Calculated properties

1. NiScSn (F-43m), (110) facet, 10.8 Å film: r2SCAN work function 3.90 eV
2. GaPd2Sr2 (Immm), (100) facet, 4.3 Å film: r2SCAN density of states within about 0.2 eV of the Fermi energy 0.522 states/eV per atom
3. hexagonal cadmium telluride: PBEsol average volume per atom 34.2 Å³/atom [measured: CdTe (F-43m): volume = 34.01 Å³/atom (diffraction)]
4. Ti3VN4 (Pm-3m): PBEsol K_0 308 GPa
5. CrIr3 (Pm-3m), Pd_Cr, 1 in 8: r2SCAN density of states within about 0.4 eV of the Fermi energy 0.784 states/eV per atom, spin polarization near the Fermi level 19.67 %, net spin magnetization integrated over the cell 8.642 μB, largest local magnetic moment (spin contribution) 2.437 μB
6. Ca5Mg4Al (P4/mmm), neutral Ca-on-Al antisite, 40-atom cell, from the pure elements: PET-OMAD-S (machine-learned potential) ΔE_f 0.64 eV
7. BaFe4Se8Sr (P4/m): r2SCAN (remark: not the ground state) density of states within about 0.4 eV of the Fermi energy 0.485 states/eV per atom, spin polarization near the Fermi level 58.05 %, largest local magnetic moment (spin contribution) 2.824 μB
8. AlPd2 (Pnma), Li_Al, 1 in 8: AM05 (remark: doubtful: it includes the strain energy of another functional's geometry) ΔE_sub 1.33 eV
9. O2SnV (R-3m): r2SCAN a 3.070 angstrom, lattice parameter c 19.86 angstrom
10. Cl6LiOs (C2/m), neutral Li_Os, 32-atom cell: HSE06 calculated width of the largest electronic gap close to E_F 1.770 eV, calculated E_LUMO − E_HOMO 1.770 eV, net spin magnetization integrated over the cell 1 μB, largest local magnetic moment (spin contribution) 1.874 μB
11. Co2Fe2NiPt (P-3m1), (10-10) facet, 7.0 Å film: HSEsol (remark: doubtful: it includes the strain energy of another functional's geometry) E_surf 2.78 J/m^2
12. V4Ru4Ni5 (I4/m), (101) surface, 10.4 Å film: HSE06 density of states within about 0.2 eV of the Fermi energy 0.511 states/eV per atom
13. tetragonal yttrium disilicide, manganese on the yttrium site, site fraction 1/10: HISS density of states within about 0.4 eV of the Fermi energy 0.340 states/eV per atom, spin polarization near the Fermi level 0.65 %, net spin magnetization integrated over the cell 4.608 μB, largest local magnetic moment (spin contribution) 4.525 μB
14. wolframite-type gallium tantalate: HSE06 calculated band gap 5.15 eV [measured: band gap = 4.61 eV (powder, diffuse reflectance)]
15. Rh2RuZr (P4/mmm): r2SCAN average volume per atom 15.2 Å³/atom
16. Cl6K2S (Fm-3m), neutral Cl_S, 36-atom cell: HSE06 (remark: doubtful) calculated width of the largest electronic gap close to E_F 0.690 eV